compound & space group & case & observed & method & volume [Å³/atom] \\
\hline
Ru3Al & Fm-3m & - & - & MACE-MPA-0 (machine-learned potential) & 13.9 \\
ordered Mg0.5Zn0.5SnO3 & R3 & biaxially strained by +1.2% in the (0001) plane & - & rigid-ion Morse (force field) & 11.5 \\
CoFe & Pm-3m & - & volume = 11.66 Å³/atom (diffraction) & DFT (PBE) & 11.6 \\
YSc2InN4 & Cmme & - & - & DFT (PBE) & 12.8 \\
PbGeH8 & Amm2 & - & - & DFT (LDA) & 9.2 \\
GaIn2As3 & P3m1 & - & - & PET-OMat-S+D3(BJ) (machine-learned potential) & 26.7 \\
Mg2PBr & P3m1 & biaxially strained by -3.6% in the (0001) plane & - & DFT (PBE) & 22.1 \\
ordered CuGe0.5Sn0.5O2 & P4mm & - & - & vdW-DF-C09 & 13.3 \\
SrCaTi2O6 & I-42m & - & - & DFT (PBE) & 11.8 \\
wurtzite indium phosphide & - & +1.5% strain applied along the [0001] axis & unstrained InP (F-43m): volume = 25.27 Å³/atom (diffraction) & GFN1-xTB (tight binding) & 26.9 \\
Cu4TiS4 & I-42m & biaxially strained by -3% in the (001) plane & - & DFT (LDA) & 15.9 \\
vanadium pentoxide & I4/mmm & at 5 gigapascals & V2O5 (Pmmn) at ambient pressure: volume = 12.80 Å³/atom (292 K, diffraction) & PBE+U & 15.3 \\
YScSb4 & Amm2 & - & - & DFT (PBE) & 26.1 \\
Mg5Zn2Se7 & Immm & - & - & DFT (r2SCAN) & 20.0 \\
W3MoSi8 & C2/m & at 10 GPa & - & DFT (PBEsol) & 12.9 \\
In5AlP5As & P3m1 & - & - & DFT (r2SCAN) & 25.3 \\